First-principles data

Compound & Space group & Functional & Remark & Magnetic moment [μB/atom] & observed \\
\hline
GaMoO2 & P-6m2 & r2SCAN meta-GGA & - & 0.00 & - \\
AuCrF7 & P21 & r2SCAN+U+rVV10 & the magnetic order is undecided & 0.22 & - \\
YbSiBr$_{6}$ & P$\bar{1}$, No. 2 & r2SCAN+rVV10 & the magnetic order is undecided & 0.06 & - \\
CoGaSn$_{2}$Sb$_{3}$ & P1, No. 1 & r2SCAN+rVV10 & the magnetic order is undecided & 0.00 & - \\
Ag$_{2}$GaAlS$_{4}$ & I$\bar{4}$, No. 82 & HSE06 hybrid DFT & - & 0.00 & - \\
BaCrMoTe4 & Pnma & r2SCAN meta-GGA & - & 0.86 & - \\
V$_{3}$Cr$_{3}$Ge$_{2}$ & R3m, No. 160 & r2SCAN meta-GGA & - & 0.84 & - \\
Nb$_{3}$Ge$_{5}$ & C2, No. 5 & r2SCAN meta-GGA & - & 0.00 & - \\
Nb$_{2}$VS$_{9}$ & P2$_{1}$/m, No. 11 & r2SCAN+rVV10 & - & 0.01 & - \\
Cu$_{18}$Zn$_{2}$O$_{15}$ & C2, No. 5 & r2SCAN+rVV10 & - & 0.00 & - \\
cubic Ti3MnC4 & Pm-3m & r2SCAN meta-GGA & the magnetic order is undecided & 0.37 & - \\
CaCd$_{3}$Zn$_{4}$Al$_{4}$As$_{4}$S$_{8}$ & R3m, No. 160 & r2SCAN meta-GGA & - & 0.00 & - \\
yttrium fluoride & Cmcm, No. 63 & r2SCAN+rVV10 & - & 0.00 & - \\
Cr5Ge & I4/mmm & r2SCAN meta-GGA & - & 0.33 & - \\
W$_{4}$O$_{11}$I$_{2}$ & C2/c, No. 15 & r2SCANh & - & 0.00 & - \\
manganese(II) fluoride & P$\bar{6}$m2, No. 187 & r2SCAN+U & - & 0.00 & - \\
ZrWTe$_{4}$ & P312, No. 149 & r2SCAN+rVV10 & - & 0.00 & - \\
CuTiS$_{2}$ & Pm, No. 6 & r2SCAN+rVV10 & - & 0.25 & - \\
Ba$_{6}$AuScHf$_{2}$Ti$_{2}$O$_{18}$ & Immm, No. 71 & r2SCAN meta-GGA & - & 0.00 & - \\
MgAlGeN3 & R3m & r2SCAN meta-GGA & - & 0.00 & - \\
Ni2In-type CaF2 & P63/mmc & r2SCAN meta-GGA & - & 0.00 & - \\
K$_{3}$NaRu$_{2}$O$_{8}$ & C2/c, No. 15 & r2SCAN meta-GGA & - & 0.00 & - \\
magnesium metasilicate & R3c, No. 161 & r2SCAN meta-GGA & - & 0.00 & - \\
NiCr$_{2}$GeO$_{6}$ & R3, No. 146 & r2SCAN+U & - & 0.20 & - \\
NiCu$_{2}$ & Immm, No. 71 & r2SCAN meta-GGA & - & 0.00 & - \\
BaY$_{2}$WTe$_{6}$ & Cm, No. 8 & r2SCAN meta-GGA & - & 0.00 & - \\
KMnCoGa$_{2}$P & P4/nmm, No. 129 & r2SCAN meta-GGA & - & 0.00 & - \\
CoPt$_{3}$ & P6$_{3}$/mmc, No. 194 & r2SCAN meta-GGA & the magnetic order is undecided & 0.81 & Co0.25Pt0.75 (Pm-3m): saturation moment per atom 0.61 μB \\
V$_{5}$Ge$_{3}$ & P4/mmm, No. 123 & r2SCAN meta-GGA & the magnetic order is undecided & 0.09 & - \\
MnFeO2(OH) & Pbca & r2SCAN+U+rVV10 & - & 0.00 & - \\
Sn$_{4}$C & I4$_{1}$/a, No. 88 & r2SCAN meta-GGA & - & 0.00 & - \\
Ruddlesden-Popper Ba2ZrO4 & I4/mmm & r2SCAN meta-GGA & - & 0.00 & - \\